Computed values

CdAlSbSe (space group R3m), -1.2% (0001) biaxial strain; PBEsol on HSE06 bands + SOC; electron mobility at 300 K (mean over directions) 1136 cm²/(V s); electron mobility at 300 K (in the strained plane, on average) 1025 cm²/(V s); electron mobility at 300 K (normal to the strained plane) 1357 cm²/(V s); hole mobility at 300 K (mean over directions) 280.4 cm²/(V s); hole mobility at 300 K (in the strained plane, on average) 390.2 cm²/(V s); hole mobility at 300 K (normal to the strained plane) 60.64 cm²/(V s)
Sc₂S₂Se (space group Immm); PBEsol on HSE06 bands + SOC; electron mobility at 300 K (mean over directions) 80.45 cm²/(V s); electron mobility at 300 K (along the stress) 65.01 cm²/(V s); electron mobility at 300 K (across the stress, on average) 88.17 cm²/(V s); hole mobility at 300 K (mean over directions) 118.6 cm²/(V s); hole mobility at 300 K (along the stress) 87.94 cm²/(V s); hole mobility at 300 K (across the stress, on average) 134.0 cm²/(V s)
NaAlS₂ (sodium aluminum sulfide) (space group R3̄m); PBEsol on HSE06 bands + SOC; electron mobility at 300 K (mean over directions) 93.96 cm²/(V s); electron mobility at 300 K (in the basal plane) 114.0 cm²/(V s); electron mobility at 300 K (along c) 53.98 cm²/(V s)
AlN (aluminum nitride) (space group F4̄3m), -0.5% uniaxial deformation along [111]; PBEsol on HSE06 bands + SOC; electron mobility at 300 K (mean over directions) 625.9 cm²/(V s); electron mobility at 300 K (along the stress) 604.2 cm²/(V s); electron mobility at 300 K (across the stress, on average) 636.8 cm²/(V s); hole mobility at 300 K (mean over directions) 31.31 cm²/(V s); hole mobility at 300 K (along the stress) 56.84 cm²/(V s); hole mobility at 300 K (across the stress, on average) 18.54 cm²/(V s); vs measured: unstrained AlN (P63mc): electron mobility = 426 cm²/(V s); unstrained AlN (wurtzite, P63mc): hole mobility = 14 cm²/(V s) (highest value)
ZnTiN2 (space group I-42d), +4.5% biaxial strain in the (001) plane; PBEsol on HSE06 bands + SOC; electron mobility at 300 K (mean over directions) 83.52 cm²/(V s); electron mobility at 300 K (in the strained plane, on average) 95.82 cm²/(V s); electron mobility at 300 K (normal to the strained plane) 58.93 cm²/(V s); hole mobility at 300 K (mean over directions) 20.35 cm²/(V s); hole mobility at 300 K (in the strained plane, on average) 25.20 cm²/(V s); hole mobility at 300 K (normal to the strained plane) 10.66 cm²/(V s)
ordered Sc₀.₇₅In₀.₂₅N (space group Pmmm), -2.4% (010) biaxial strain; PBEsol on HSE06 bands + SOC; electron mobility at 300 K (mean over directions) 378.1 cm²/(V s); electron mobility at 300 K (in the strained plane, on average) 493.6 cm²/(V s); electron mobility at 300 K (normal to the strained plane) 147.1 cm²/(V s); hole mobility at 300 K (mean over directions) 143.9 cm²/(V s); hole mobility at 300 K (in the strained plane, on average) 179.1 cm²/(V s)
zincblende MgSe (space group F4̄3m), -2.4% (111) biaxial strain; PBEsol on HSE06 bands + SOC; electron mobility at 300 K (mean over directions) 319.9 cm²/(V s); electron mobility at 300 K (in the strained plane, on average) 307.1 cm²/(V s); electron mobility at 300 K (normal to the strained plane) 345.6 cm²/(V s); hole mobility at 300 K (mean over directions) 28.52 cm²/(V s); hole mobility at 300 K (in the strained plane, on average) 38.21 cm²/(V s); hole mobility at 300 K (normal to the strained plane) 9.127 cm²/(V s)
cadmoselite (CdSe); PBEsol on HSE06 bands + SOC; electron mobility at 300 K (mean over directions) 706.9 cm²/(V s); electron mobility at 300 K (in the basal plane) 698.2 cm²/(V s); electron mobility at 300 K (along c) 724.2 cm²/(V s); electron mobility at 300 K (in the strained plane, on average) 711.2 cm²/(V s); electron mobility at 300 K (normal to the strained plane) 698.2 cm²/(V s); hole mobility at 300 K (mean over directions) 37.98 cm²/(V s); vs measured: electron mobility = 650 cm²/(V s) (300 K, undoped), electron mobility = 650 cm²/(V s) (hexagonal (α)), electron mobility = 720 cm²/(V s) (300 K, drift mobility), hole mobility = 50 cm²/(V s) (300 K)
ordered YSc₀.₅In₀.₅N₂ (space group Pmmm), P = 5 GPa; PBEsol on HSE06 bands + SOC; electron mobility at 300 K (mean over directions) 348.4 cm²/(V s)
ScGa2AlN4 (space group P-42m), -2.4% biaxial strain in the (100) plane; PBEsol on HSE06 bands + SOC; electron mobility at 300 K (mean over directions) 866.4 cm²/(V s); electron mobility at 300 K (in the strained plane, on average) 829.1 cm²/(V s); electron mobility at 300 K (normal to the strained plane) 941.0 cm²/(V s)
Ge₃P₄ (space group P4̄3m); PBEsol on HSE06 bands + SOC; electron mobility at 300 K (mean over directions) 625.9 cm²/(V s); hole mobility at 300 K (mean over directions) 105.4 cm²/(V s)
GaAl3N4 (space group R-3m), -1% biaxial strain in the (0001) plane; PBEsol on HSE06 bands + SOC; electron mobility at 300 K (mean over directions) 469.1 cm²/(V s); electron mobility at 300 K (in the strained plane, on average) 460.7 cm²/(V s); electron mobility at 300 K (normal to the strained plane) 486.1 cm²/(V s); vs measured: Al0.75Ga0.25N (alloy, P63mc): electron mobility = 26 cm²/(V s) (film, 5.6e+18 carriers per cm³, n-type, Si-doped)